First-principles data

Experiment gives CuSO4·5H2O (P-1) a volume of 8.55 Å³/atom (295 K, diffraction).
Q: What does LAK give for CuSO4·5H2O (P-1)?
A: The mean atomic volume is 8 Å³/atom.

In experiments on KBO2 (R-3c), the volume is 14.37 Å³/atom (diffraction).
Q: What does r2SCAN+D3 give for potassium metaborate (R3̄c)?
A: The mean atomic volume is 14 Å³/atom.

Experimentally, HfZn2 (Fd-3m) has a volume of 16.34 Å³/atom (diffraction).
Task: estimate the B3LYP result for C15 HfZn2 (Fd-3m).
Answer: mean atomic volume 17 Å³/atom

Measurements on Na2In2GeS6 (Cc) find a volume of 25.07 Å³/atom (293 K, diffraction).
Q: What does rVV10 give for Na2In2GeS6 (Cc)?
A: The mean atomic volume is 26 Å³/atom.

When V3Ir (Pm-3n) is measured, the volume is 13.70 Å³/atom (diffraction).
Task: estimate the PET-OMATPES (a learned potential that was trained on r2SCAN), at its own relaxed structure and not DFT's result for A15 V₃Ir.
Answer: mean atomic volume 13 Å³/atom

Experimentally, SrCO3 (Pnma) has a volume of 12.95 Å³/atom (diffraction).
Q: What does PET-MAD (a learned potential that was trained on r2SCAN), at its own relaxed structure and not DFT's give for strontianite (SrCO3) (Pnma)?
A: The mean atomic volume is 13 Å³/atom.

Task: estimate the DFT-PBEsol result for Heusler Ru2HfSn (Fm-3m).
Answer: mean atomic volume 16 Å³/atom

Experiment gives Na5Al3F14 (P4/mnc) a volume of 11.63 Å³/atom (diffraction).
Task: estimate the DFT-r2SCAN result for chiolite (Na₅Al₃F₁₄).
Answer: mean atomic volume 11 Å³/atom

In the lab, PbO2 (P42/mnm) shows a volume of 13.88 Å³/atom (diffraction).
Task: estimate the HSE06+D3 result for beta-lead dioxide.
Answer: mean atomic volume 14 Å³/atom

Task: estimate the LAK result for chalcopyrite CuGaTe2 (I-42d).
Answer: mean atomic volume 29 Å³/atom

In the lab, ThSi (Pnma) shows a volume of 24.08 Å³/atom (diffraction).
Task: estimate the BEEF-vdW result for FeB-type thorium monosilicide.
Answer: mean atomic volume 24 Å³/atom

Experiment gives Ba2ZnWO6 (Fm-3m) a volume of 13.37 Å³/atom (diffraction).
Task: estimate the vdW-DF-cx result for cubic double perovskite barium zinc tungstate.
Answer: mean atomic volume 13 Å³/atom

When ThRh3 (Pm-3m) is measured, the volume is 17.73 Å³/atom (diffraction).
Q: What does r2SCAN-L give for ThRh₃ (Pm3̄m)?
A: The mean atomic volume is 18 Å³/atom.

Experimentally, La2O2S (P-3m1) has a volume of 19.70 Å³/atom (diffraction).
Task: estimate the RPBE result for hexagonal lanthanum oxysulfide.
Answer: mean atomic volume 20 Å³/atom

Experiment gives LiCrGe2O6 (P21/c) a volume of 10.79 Å³/atom (295 K, diffraction).
Task: estimate the rVV10 result for LiCrGe2O6 (P21/c).
Answer: mean atomic volume 11 Å³/atom

Q: What does DFT-PBEsol give for ZnS2 (Pa-3)?
A: The mean atomic volume is 17 Å³/atom.

In the lab, KBH4 (P42/nmc) shows a volume of 12.01 Å³/atom (diffraction).
Task: estimate the BLYP result for tetragonal potassium borohydride.
Answer: mean atomic volume 13 Å³/atom

Measurements on LiNiPO4 (Pnma) find a volume of 9.81 Å³/atom (diffraction).
Task: estimate the AM05 result for olivine lithium nickel phosphate.
Answer: mean atomic volume 10 Å³/atom

Experiment gives MoF5 (C2/m) a volume of 14.65 Å³/atom (diffraction).
Q: What does r2SCAN+rVV10 give for molybdenum pentafluoride (C2/m)?
A: The mean atomic volume is 13 Å³/atom.

Experiment gives TmAu3 (Pmmn) a volume of 18.83 Å³/atom (diffraction).
Task: estimate the optB88-vdW result for TmAu₃ (Pmmn).
Answer: mean atomic volume 20 Å³/atom

In the lab, EuZnGeS4 (Fddd) shows a volume of 23.04 Å³/atom (296 K, diffraction).
Task: estimate the r2SCAN+D3 result for EuZnGeS₄ (Fddd).
Answer: mean atomic volume 22 Å³/atom

Experimentally, GdSi (Pnma) has a volume of 22.12 Å³/atom (diffraction).
Q: What does vdW-DF-cx give for gadolinium monosilicide (Pnma)?
A: The mean atomic volume is 22 Å³/atom.

Q: What does DFT-PBEsol give for Fe₂Ge₃ (P4̄c2)?
A: The mean atomic volume is 13 Å³/atom.

Task: estimate the AFQMC result for zincblende aluminum phosphide (with r2SCAN cell and atomic positions) (remark: in a supercell of 8 atoms, carried to the infinite crystal by the RPA).
Answer: mean atomic volume 20 Å³/atom

Measurements on Cs2CdGe3Se8 (P212121) find a volume of 31.10 Å³/atom (293 K, diffraction).
Task: estimate the RPBE result for Cs₂CdGe₃Se₈ (P2₁2₁2₁) (remark: it relaxed far from the starting structure).
Answer: mean atomic volume 40 Å³/atom

Experiment gives TiPtSn (F-43m) a volume of 19.48 Å³/atom (diffraction).
Task: estimate the AM05 result for half-Heusler TiPtSn (F-43m).
Answer: mean atomic volume 19 Å³/atom

Experiment gives LiAlO2 (P41212) a volume of 10.52 Å³/atom (diffraction).
Task: estimate the vdW-DF-cx result for LiAlO2 (P41212).
Answer: mean atomic volume 11 Å³/atom

Experimentally, HoRh (Pm-3m) has a volume of 19.26 Å³/atom (diffraction).
Q: What does r2SCAN+D4 give for HoRh (Pm-3m)?
A: The mean atomic volume is 19 Å³/atom.

In the lab, La3Te4 (I-43d) shows a volume of 31.88 Å³/atom (diffraction).
Task: estimate the DFT-r2SCAN result for Th3P4-type La₃Te₄.
Answer: mean atomic volume 33 Å³/atom

Q: What does r2SCAN+rVV10 give for hexagonal Pd₂Ge (P6̄2m)?
A: The mean atomic volume is 15 Å³/atom.

Q: What does HSEsol give for BaLa₂In₂Se₇ (Pbam)?
A: The mean atomic volume is 27 Å³/atom.

As measured, CoCl2 (R-3m) has a volume of 21.09 Å³/atom (diffraction).
Q: What does vdW-DF2 give for CdCl2-type cobalt chloride?
A: The mean atomic volume is 23 Å³/atom.